tetragonal O6 Pb2 Ti1 Zr1 (P4/mmm) (initial structure: P4/mmm) was studied in DFT (r2SCAN), where its calculated smallest direct gap equals 2.032 eV.
Within HSE06@PBE, matlockite-type BiOI is found to have a calculated smallest direct gap of 2.546 eV. Measurements on it find a smallest direct gap of 1.94 eV (298 K, optical absorption).
Within SCAN, GaBP2 (P-4m2) (at 10 GPa) is found to have a calculated smallest direct gap of 0.858 eV.
Within revPBE, orthorhombic Cd1 Mg2 O6 Zn3 (Pmmm) (biaxially strained by +0.8% in the (001) plane) is found to have a calculated smallest direct gap of 1.549 eV.
2H-AlP was studied in hybrid DFT (HSE06), where its calculated smallest direct gap equals 3.284 eV. In the lab, AlP (F-43m) shows a smallest direct gap of 3.6 eV (298 K, at zone centre).
orthorhombic Mg1 O2 Zn1 (Pmn2₁) ((001)-plane biaxial strain: +1%, cell clamped out of plane) was studied in DFT (PBEsol), where its calculated smallest direct gap equals 1.659 eV. When Mg1 O2 Zn1 (alloy, P63mc) is measured, the band gap is 4.5 eV (film).
A two-dimensional crystal of Pt1 S1 Se3 Zr1 was studied in DFT (r2SCAN), where its calculated smallest direct gap equals 1.026 eV.
Within HSE06@PBE, chalcopyrite AgAlSe₂ (biaxially strained by -1.5% in the (110) plane) is found to have a calculated smallest direct gap of 2.153 eV. Experiment gives unstrained AgAlSe2 (I-42d) a band gap of 2.55 eV.
Within GW (G0W0@PBE), HfZrO4 (P-4m2) (at 20 GPa) is found to have a calculated smallest direct gap of 6.010 eV.
Within PBEsol+D3(BJ), GaAl3Sb2As2 (Pm) (+1% uniaxial strain along [010]) is found to have a calculated smallest direct gap of 0.312 eV.
rhombohedral C2 Si1 Zr1 (R3m) was studied in HSE06@PBE, where its calculated smallest direct gap equals 1.796 eV.
trigonal Bi3 Ge1 Sb1 Te7 (P3m1) (biaxially strained by +1.5% in the (0001) plane) was studied in HSE06@PBE (remark: doubtful: the step to a band edge, which was taken from another method's bands, may not hold here), where its calculated smallest direct gap equals 0.441 eV.